DFT results

With HSE06 hybrid DFT, we obtain for ZnGa2GeN4 [P-42m] a calculated energy gap of 2.68 eV. In the lab, ZnGa2GeN4 (alloy, P63mc) shows a band gap of 3.02 eV.

With r²SCAN, of the electrons alone, at long wavelengths, we obtain for C1 N1 Nb1 O3 [C2] an optical anisotropy Δn of 0.344 and a refractive index (RI) of 2.038.

With HSE06 hybrid DFT, we obtain for S3 Se1 Sn1 Sr3 [Pmn21] a calculated energy gap of 0.81 eV.

With r2SCAN meta-GGA, we obtain for As1 In2 O12 P3 [P63] a net spin moment of 0.00 Bohr magnetons per atom.

With linear response in r²SCAN, we obtain for ZrGe2 [Cmcm] an EPC constant λ of 0.30.

Calculations on HgGaF4 [P-1] with an optimally tuned hybrid with spin-orbit coupling yield a calculated energy gap of 6.55 eV.

Calculations on Pt2 Ta1 [Immm] with r2SCAN meta-GGA yield a ρ of 20.01 g/cc, an energy above the lowest-energy combination of other phases of 17 meV/atom, a cohesion energy of 7.24 eV/atom and a total DOS at the Fermi energy of 0.50 per eV per atom.

Calculations on O7 Sb1 Sm3 [Amm2] with r2SCAN meta-GGA yield a ρ of 7.43 g/cc and an energy above the lowest-energy combination of other phases of 10 meV/atom.

With r2SCAN meta-GGA, we obtain for InGa5B2O12 [P21/m] an atomic volume of 9.6 Å3/atom.

With r²SCAN+rVV10, we obtain for Al1 F3 [Fd-3m] (remark: without LO-TO splitting) an ω_max(Γ) of 654 cm-1.

With r2SCAN meta-GGA, we obtain for Al1 Hg2 Li2 [R-3m] a ρ of 8.16 g/cc, an energy above the lowest-energy combination of other phases of 57 meV/atom, a cohesion energy of 1.78 eV/atom and a total DOS at the Fermi energy of 0.21 per eV per atom.

Calculations on F1 Nb2 S4 Sb3 [P-6m2] with r²SCAN, from the optical spectrum yield a Drude plasma energy ħω_p of 5.63 eV.